Simulation summary

Task: estimate the GLLB-SC result for Ge1 Hf2 O8 Si1 in Cmm2 (strained +1.8% in shear between [001] and [100]).
Answer: calculated lowest direct band-gap energy E_dir 5.343 eV

Task: estimate the DFT-LDA result for In1 N6 Sc3 Y2 in Cm (-3.6% biaxial strain parallel to (001)).
Answer: calculated lowest direct band-gap energy E_dir 0.280 eV

Q: What does r2SCAN meta-GGA give for Hf1 O4 Sn1 in P-4m2?
A: The calculated lowest direct band-gap energy E_dir is 2.766 eV.

Task: estimate the r²SCAN+rVV10 result for a two-dimensional (2D) nanosheet of Cd1 I2.
Answer: calculated lowest direct band-gap energy E_dir 3.105 eV

Q: What does HSE06@PBE give for Al1 Cs2 Ga1 S4 in C2 (ε_biax = +2.4% in the (001) plane, all other strains zero)?
A: The calculated lowest direct band-gap energy E_dir is 4.179 eV.

Experimentally, GaP (F-43m) has a smallest direct gap of 2.88 eV (0 K).
Task: estimate the GW (G0W0@PBE) result for zinc-blende GaP in F-43m.
Answer: calculated lowest direct band-gap energy E_dir 2.326 eV

Q: What does HSE06@PBE give for In2GaAlN4 in Cm (-2% uniaxial strain along [100])?
A: The calculated lowest direct band-gap energy E_dir is 1.764 eV.

Q: What does HSEsol give for Sb4 Se1 Te5 in Cm (at p = 1 GPa)?
A: The calculated lowest direct band-gap energy E_dir is 0.354 eV.

Q: What does revPBE give for Cd1 Hg1 S1 Se1 in R3m (ε_biax = -3% in the (0001) plane, all other strains zero)?
A: The calculated lowest direct band-gap energy E_dir is 0.161 eV.

Task: estimate the DFT-LDA result for S1 Se5 Sn6 in Amm2 (remark: doubtful: the gap is so narrow that the bands may be crossed or inverted).
Answer: calculated lowest direct band-gap energy E_dir 0.119 eV

Experiment gives RbF (Fm-3m) a band gap of 10.3 eV.
Q: What does GW (G0W0@PBE) give for RbF in Fm-3m?
A: The calculated lowest direct band-gap energy E_dir is 9.496 eV.

When unstrained SiO2 (P42/mnm) is measured, the optical gap is 8.75 eV (single crystal, 290 K, optical absorption threshold).
Task: estimate the HSE06+D3(BJ) result for beta-quartz SiO2 (-1.6% biaxial strain parallel to (0001)).
Answer: calculated lowest direct band-gap energy E_dir 7.623 eV

Task: estimate the GW (G0W0@PBEsol) result for GeSiO4 in Cmmm (+3% uniaxial strain along [010]).
Answer: calculated lowest direct band-gap energy E_dir 4.786 eV

Experimentally, O4 Ti1 Zr1 (alloy, Pbcn) has a band gap of 3.65 eV (diffuse reflectance at room temperature).
Q: What does HSE06 hybrid DFT give for O4 Ti1 Zr1 in P-4m2?
A: The calculated lowest direct band-gap energy E_dir is 3.876 eV.

Task: estimate the HSEsol result for skutterudite IrP3 in Im-3.
Answer: calculated lowest direct band-gap energy E_dir 1.070 eV

Q: What does PBE0 give for Be1 Pb1 S1 Se1 in R3m?
A: The calculated lowest direct band-gap energy E_dir is 3.497 eV.

Q: What does LDA (VWN) give for Hf1 Mg2 O6 Si1 in R3?
A: The calculated lowest direct band-gap energy E_dir is 4.723 eV.

Task: estimate the DFT (PBEsol) result for Mg3Cd3S4Se2 in Cm.
Answer: calculated lowest direct band-gap energy E_dir 0.573 eV

Task: estimate the DFT (PBE) result for a two-dimensional (2D) nanosheet of S8 Sn3 Zr1 (strained -1.2% along both in-plane axes).
Answer: calculated lowest direct band-gap energy E_dir 1.208 eV

Q: What does PBE0@PBE give for Sr2AlNbO6 in P4/mmm?
A: The calculated lowest direct band-gap energy E_dir is 3.767 eV.

Task: estimate the DFT (PBEsol) result for Fe1 O3 Sb1 in R3c (+0.5% biaxial strain parallel to (0001)) (remark: doubtful).
Answer: calculated lowest direct band-gap energy E_dir 0.990 eV

Q: What does DFT (PBE) give for Pb2SbNbO6 in Amm2 (+1.6% biaxial strain in the (001) plane)?
A: The calculated lowest direct band-gap energy E_dir is 1.972 eV.

As measured, ZnGeN2 (Pna21) has a band gap of 3.2 eV (powder, diffuse reflectance at room temperature).
Q: What does HSE06@PBE give for orthorhombic ZnGeN2 in Pna21?
A: The calculated lowest direct band-gap energy E_dir is 3.166 eV.

Q: What does DFT (PBEsol) give for Br4 C1 Mg4 in I4/mmm (at p = 3 GPa)?
A: The calculated lowest direct band-gap energy E_dir is 1.064 eV.

When MoSe2 (P63/mmc) is measured, the smallest direct gap is 1.57 eV (300 K, A exciton transition energy, exciton binding not added).
Q: What does GW (G0W0@PBEsol) give for 3R-MoSe2?
A: The calculated lowest direct band-gap energy E_dir is 1.981 eV.

Q: What does GW (G0W0@PBE) give for I1 Mg1 Sc1 Se2 in P2/m?
A: The calculated lowest direct band-gap energy E_dir is 2.488 eV.

Task: estimate the HSE06@PBE result for InBN2 in Pmmn.
Answer: calculated lowest direct band-gap energy E_dir 1.719 eV

Task: estimate the r2SCAN meta-GGA result for Pb3ZrTi2O9 in Cmmm.
Answer: calculated lowest direct band-gap energy E_dir 2.484 eV

Q: What does DFT (PBEsol) give for As1 Cl3 Sr3 in Pm-3m?
A: The calculated lowest direct band-gap energy E_dir is 1.491 eV.

Task: estimate the DFT (PBE) result for RbCs3BrICl2 in P4/mmm.
Answer: calculated lowest direct band-gap energy E_dir 4.141 eV

Task: estimate the HSE06@PBE result for Ba2 Bi2 O5 in P21/c (+2.4% biaxial strain parallel to (001)).
Answer: calculated lowest direct band-gap energy E_dir 2.984 eV

Task: estimate the DFT (PBE) result for Hf1 O8 Si1 Ti1 Zr1 in I-4m2 (+2% biaxial strain parallel to (110)).
Answer: calculated lowest direct band-gap energy E_dir 3.509 eV